When Hf1 O4 Zr1 (I41/a, no. 88) (in the ZrGeO4 lattice) is calculated with PBE0@PBE, the computed Eg (direct) is 7.062 eV. When dimagnesium silicide (Fm-3m, no. 225) (+3% uniaxial strain parallel to [111]) is calculated with DFT-PBEsol (remark: doubtful: the gap is so narrow that the bands may be crossed or inverted), the computed Eg (direct) is 1.576 eV. In experiments on unstrained Mg2Si (antifluorite, Fm-3m), the smallest direct gap is 2.27 eV (E0 transition at k = 0, tentative assignment, electroreflectance). We ran DFT (LDA) on Al1 N2 Sc1 (R-3m, no. 166) ([0001]–[11-20] shear strain: +2.25%) and found that its computed Eg (direct) is 2.390 eV. When C2 Si1 Ti1 (R3m, no. 160) (+1% uniaxial strain parallel to [1-100]) is calculated with DFT-PBEsol, the computed Eg (direct) is 1.362 eV. When 3C-SiC (F-43m) (+1.8% shear strain between [001] and [110]) is calculated with DFT-PBE, the computed Eg (direct) is 4.423 eV. Experimentally, unstrained SiC (cubic, F-43m) has a smallest direct gap of 6.0 eV (300 K). When Be1 Cd1 S1 Se1 (P3m1, no. 156) ((0001)-plane biaxial strain: -2.25%, cell clamped out of plane) is calculated with GLLB-SC, the computed Eg (direct) is 1.946 eV. When As2 B1 Ga1 (P-4m2, no. 115) (+1.2% biaxial strain parallel to (001)) is calculated with DFT-HSE06, the computed Eg (direct) is 1.399 eV. We ran GW (G0W0 from PBE) on zinc-blende AlAs (F-43m) (-0.5% uniaxial strain along [001]) and found that its computed Eg (direct) is 2.954 eV. In experiments on unstrained AlAs (F-43m), the smallest direct gap is 3.0 eV (298 K). When MgZnO2 (P4/mmm) (-1.2% biaxial strain in the (001) plane) is calculated with HSE06@PBE, the computed Eg (direct) is 4.660 eV. When MgZnO2 (alloy, P63mc) is measured, the band gap is 4.5 eV (film). We ran DFT-HSE06 on hexagonal diamond Si (P63/mmc) and found that its computed Eg (direct) is 1.718 eV. Measurements on Si (diamond, Fd-3m) find a smallest direct gap of 3.4 eV (approximate). We ran HSE06@PBE on zinc-blende cadmium monosulfide (-0.75% biaxial strain parallel to (111)) and found that its computed Eg (direct) is 2.025 eV. In experiments on unstrained CdS (sphalerite, F-43m), the band gap is 2.42 eV (298 K). We ran HSE06@PBE on wurtzite boron nitride (pressurized to 10 GPa) and found that its computed Eg (direct) is 10.12 eV. Measurements on BN (hexagonal layered, P63/mmc) find a smallest direct gap of 6.36 eV (film, 300 K, photocurrent excitation spectroscopy). We ran revPBE on C2 Hf1 Si1 (P3m1, no. 156) (-0.8% biaxial strain parallel to (0001)) and found that its computed Eg (direct) is 1.198 eV. When PbFCl-type lanthanum sulfofluoride is calculated with HSE06@PBE, the computed Eg (direct) is 2.490 eV. Experiment gives it a band gap of 2.71 eV (powder, diffuse reflectance). We ran DFT-PBEsol on cubic boron monoarsenide ((001)-plane biaxial strain: +3%, cell clamped out of plane) and found that its computed Eg (direct) is 2.887 eV. Experiment gives unstrained BAs (zinc blende, F-43m) a smallest direct gap of 4.12 eV (300 K, spectroscopic ellipsometry). We ran HSE06@PBE on cubic zinc monosulfide (pressurized to 5 GPa) and found that its computed Eg (direct) is 3.688 eV. In the lab, ZnS (zincblende, F-43m) at ambient pressure shows a band gap of 3.85 eV (19 K, measured value quoted from literature).